Computed values

r²SCAN gives Mo₂B₃ in Cmcm an atomic volume of 9.3 Å³ per atom.
r²SCAN predicts that dolomite CaMg(CO₃)₂ has a high-frequency dielectric constant ε_∞ (r2SCAN) of 2.67.
Meep, on r²SCAN with the gap of HSE06 predicts that BaZn7O8 in P3m1 has a metalens zone efficiency at 532 nm of 31.6 %.
r²SCAN gives PuNi₂Ge₂ in P4/nmm a compression modulus of 129 GPa.
Boltzmann equation in r²SCAN, with P's mass set to 50.9 gives wurtzite-derived Zn₂PN₃ (temperature: 300, mass of: P, mass: 50.9) a Tr(κ_ph)/3 at T = 300 K from the phonon Boltzmann equation at the r2SCAN level, with one atomic species assigned a different mass of 30.23 W m-1 K-1, a lattice thermal conductivity along the most conductive direction at 300 K (BTE, r2SCAN, atomic mass of one element changed) of 33.18 W m-1 K-1, a smallest principal component of the lattice thermal conductivity tensor at 300 K from the Boltzmann transport equation with r²SCAN and a modified mass for one element of 27.60 W m-1 K-1, a κ_lat anisotropy ratio (max/min) at 300 K from the r2SCAN phonon BTE with mass substitution on a single element of 1.20, a κ_lat (avg., isotopically pure, 300 K, r2SCAN-BTE, mass of one element modified) of 31.43 W m-1 K-1 and a mean relative phonon linewidth at 300 K (BTE, r2SCAN, one element's mass changed) of 1.17 %.
r²SCAN predicts that YNi₂Ge₃ in I4/mmm has a formation enthalpy of -0.59 eV/atom.
In experiments on Mo5Si3 (I4/mcm), the shear modulus is 126 GPa (single crystal, average of single-crystal elastic constants) and the Young's modulus is 323 GPa. r²SCAN gives tetragonal Mo5Si3 in I4/mcm a modulus of rigidity of 131 GPa and a Young's modulus of 337 GPa.
r²SCAN predicts that Na₂Mn₃O₇ in P-1 has a highest magnetic moment on any atom of 2.42 μ_B, a J_s of 0.00 T and a magnetic energy difference ΔE = E_other − E_FM (lowest-energy other order) of -14 meV per magnetic atom.
r²SCAN gives Y₅CuPb₃ in P6₃/mcm an atomic volume of 27.1 Å³ per atom.
r²SCAN+rVV10 predicts that ZnIn₃AsSe₄ in P1 has a modulus of rigidity of 20 GPa and a Young's modulus of 51 GPa.
r²SCAN gives the ScPtZn (130) surface in Cmcm a WF of 3.81 eV.
LAK gives In₃PS₃ in Pmn2₁ a formation enthalpy of -0.72 eV/atom.